At the r2SCAN+rVV10 level, ordered Cs0.5Li0.5Sn in Fd-3m, #227 shows an atomic volume of 37 Å³ per atom. At the r2SCAN level, Lu11Y11Ag2O36 in P1 shows an atomic volume of 14 Å³ per atom. At the r2SCAN level, Tl2CuAsO4 in P21, #4 shows an atomic volume of 18 Å³ per atom. According to r2SCAN, ScRu2Sn in Fm-3m, #225 has an atomic volume of 16 Å³ per atom. According to r2SCANh, Nb18O19 in P4/mmm, #123 has an atomic volume of 12 Å³ per atom. According to PBEsol, ordered Ta0.5Nb0.5C in P4/nmm, #129 has an atomic volume of 11 Å³ per atom. According to r2SCAN, ordered AlAs0.0625P0.9375 in P2/m, #10 has an atomic volume of 21 Å³ per atom. According to r2SCAN, aluminum antimonide has an atomic volume of 29 Å³ per atom. Measurements on it find a volume of 28.86 Å³/atom (diffraction). At the r2SCAN+U level, GaCrMoO6 in P42nm, #102 shows an atomic volume of 10 Å³ per atom. According to r2SCAN, Sr4Sb2O in Pnma, #62 has an atomic volume of 33 Å³ per atom. At the r2SCAN level, ThMnSi in P4/nmm shows an atomic volume of 21 Å³ per atom. At the HSEsol level, Cu16Zn8Sn8OTe7Se24 in Cm shows an atomic volume of 23 Å³ per atom. At the r2SCAN+rVV10 level, Li2Hg3Cd6SnTe4Se8 in P-4, #81 shows an atomic volume of 30 Å³ per atom. At the HSE06 level, bismuth(III) oxide in I213, #199 (nonmagnetic calculation) shows an atomic volume of 18 Å³ per atom. In experiments on Bi2O3 (P-421c), the volume is 16.88 Å³/atom (diffraction). At the r2SCAN level, Co6GeB2 in Immm, #71 shows an atomic volume of 10 Å³ per atom. According to r2SCAN+rVV10, CsHfTa16Bi2 in P4mm, #99 has an atomic volume of 20 Å³ per atom. At the r2SCAN level, Mg2Ti3Se8 in P213, #198 shows an atomic volume of 24 Å³ per atom. At the r2SCAN level, Tm2CrO6 in C2/c, #15 shows an atomic volume of 12 Å³ per atom. At the r2SCAN level, Hf6PdAu in Pm-3, #200 shows an atomic volume of 20 Å³ per atom. According to HSE06+D3, RbGaAl2As2Te2 in I-4m2 has an atomic volume of 27 Å³ per atom. According to r2SCAN+rVV10, Cs2Ti9Pb5Bi6 in R-3m, #166 has an atomic volume of 27 Å³ per atom. According to r2SCAN, Ca4YO4N in I4/m, #87 has an atomic volume of 14 Å³ per atom. At the r2SCAN+rVV10 level, Ni2GaSn in Pmn21, #31 shows an atomic volume of 14 Å³ per atom. At the r2SCAN+rVV10 level, Cs2PdI4 in P4/mmm, #123 shows an atomic volume of 49 Å³ per atom.